trigonal ZnCuS2 [No. 156], neutral Cu-on-Zn antisite (Cu_Zn), under +2% of biaxial strain in the (0001) plane, 36-atom cell | r²SCAN | electronic density of states near the Fermi level (within about 0.4 eV): 0.557 states/eV per atom
(11-20)-oriented trigonal ZnMg3O4 surface [No. 156], 4.8 Å film | revPBE | conduction band minimum below the vacuum level: 2.2 eV
TiSnS4 [P2/m] | r²SCAN | computed energy band gap: 0.0 eV
trigonal Sn3CuAu2 [No. 164] | optB88-vdW | electronic density of states near the Fermi level (within about 0.4 eV): 0.341 states/eV per atom
In2BiTe3 [P-3m1] | GGA-PBEsol | a-axis length: 4.414 angstrom | cell parameter along the c axis: 10.93 angstrom | calculated density: 7.397 g/cm3 | mean nearest-neighbor separation: 3.118 angstrom | shortest interatomic distance: 3.084 angstrom
WTa2N3, (10-10) film, about 9 Å thick (on the ordered crystal's own axes), with P for the outermost N | GGA-PBEsol | electronic density of states near the Fermi level (within about 0.2 eV): 0.562 states/eV per atom
PtMnSb, (110) film, about 11 Å thick, with Re for the outermost Mn | GGA-PBE | vacuum work function: 4.7 eV
orthorhombic Ni7Pt5Mn4 [No. 35] | GGA-PBE | electronic density of states near the Fermi level (within about 0.4 eV): 0.920 states/eV per atom | spin polarization ratio near the Fermi energy: 13.77 % | maximum local spin moment: 3.336 μB
rock-salt magnesia | HSE06@PBE | computed minimum direct band gap: 6.238 eV; vs observed: band gap = 7.8 eV (direct)
(100)-oriented monoclinic AlGaNi4Re2 surface [No. 12], 10.6 Å film | r²SCAN (remark: doubtful: it includes the strain energy of another functional's geometry) | surface energy: 2.4 J/m^2
orthorhombic ZnCuMg2O4 [No. 47] | GGA-PBEsol | cell volume per atom: 9 Å3/atom
cubic lithium oxide chloride (Li3OCl) [No. 221], substitutional F on the O site (F_O), 1 in 8 | GGA-PBEsol (remark: doubtful) | net magnetic moment of the simulation cell (spin only): 0.258 μB | maximum local spin moment: 0.002 μB
tetragonal indium monobismuthide (InBi) [No. 129] | GGA-PBEsol | cell volume per atom: 29 Å3/atom; vs observed: volume = 29.88 Å³/atom (diffraction)
Li2MgMn3O8 [R-3m], V substituting for Mn, 1 in 6 | GGA-PBE | a-axis length: 5.779 angstrom | cell parameter along the c axis: 14.69 angstrom | mean distance between the dopant and its 6 nearest neighbours: 1.934 angstrom | relative change in mean atomic volume: 0.485 %
RuCoSi2 [P4/mmm], (110) surface, 8.2 Å film | GGA-PBE | surface energy: 1.1 J/m^2
trigonal cadmium(II) telluride (CdTe) [No. 156], neutral Cd-on-Te antisite (Cd_Te), 36-atom cell | PBE0 | maximum local spin moment: 0.088 μB
(11-20)-oriented hexagonal MoHfN2 surface [No. 187], 4.4 Å film | r²SCAN | surface energy: 2.5 J/m^2
Cd2ZnTe3 [P3m1], neutral Cd vacancy (site 1 of 2), 24-atom cell | GGA-PBE (remark: doubtful: the moment doesn't fit the electron count, so bands are partly filled on this k-mesh) | net magnetic moment of the simulation cell (spin only): 0.740 μB | maximum local spin moment: 0.059 μB
CsCl-type SiCo [Pm-3m], (110) surface, 5.9 Å film | GGA-PBEsol | magnetic moment: 0.0 μB/atom
Fe3Co [Pmma], (100) surface, 7.9 Å film | GGA-PBEsol | vacuum work function: 4.9 eV
rock-salt LiCl [Fm-3m], (001) surface, 7.7 Å film | GGA-PBE | surface energy: 0.1 J/m^2
(110)-oriented full-Heusler GaZrCo2 surface [No. 225], 6.3 Å film | CHGNet 0.3.0 (machine-learned potential) | surface energy: 1.2 J/m^2
IrCoSi2 [P21], (100) surface, 9.2 Å film | RPBE (remark: doubtful: it includes the strain energy of another functional's geometry) | surface energy: 1.9 J/m^2
fluorite calcium difluoride, neutral F vacancy (V_F), 24-atom cell | optB88-vdW | net magnetic moment of the simulation cell (spin only): 1 μB | maximum local spin moment: 0.147 μB
monoclinic NbGaS2Se2 [No. 6], neutral S vacancy (V_S) (2-fold site), 24-atom cell, from the pure elements | RPBE (remark: doubtful: it includes the strain energy of another functional's geometry) | ΔEf: 0.5 eV
cubic Ru3Cu [No. 221] | r²SCAN (remark: doubtful: it includes the strain energy of another functional's geometry) | E_f: 0.3 eV atom⁻¹
trigonal SnGe2SeTe2 [No. 156], substitutional B on the Ge site (B_Ge) (next to 6 Te), 25% B | GGA-PBEsol | a-axis length: 3.996 angstrom | cell parameter along the c axis: 10.68 angstrom | mean distance between the dopant and its 6 nearest neighbours: 2.769 angstrom | relative change in mean atomic volume: -5.978 %
KTlTiF6 [P3m1] | SevenNet-0 (machine-learned potential) | cell volume per atom: 17 Å3/atom
(100)-oriented orthorhombic AgCoV surface [No. 44], 5.9 Å film | PW91 (remark: doubtful) | electronic density of states near the Fermi level (within about 0.2 eV): 1.511 states/eV per atom
α-ZrSi [Pnma], (010) surface, 7.5 Å film | GGA-PBEsol | vacuum work function: 3.6 eV
Y3ScO6 [P3m1] | HSEsol | computed max. energy gap near EF: 5.330 eV | computed HOMO-LUMO energy gap ΔEHL: 5.330 eV
rhombohedral Zr2CSe [No. 166], neutral N in an interstitial position (N_i), 28-atom cell, from the pure elements | PET-OMat-S (machine-learned potential) | ΔEf: 0.8 eV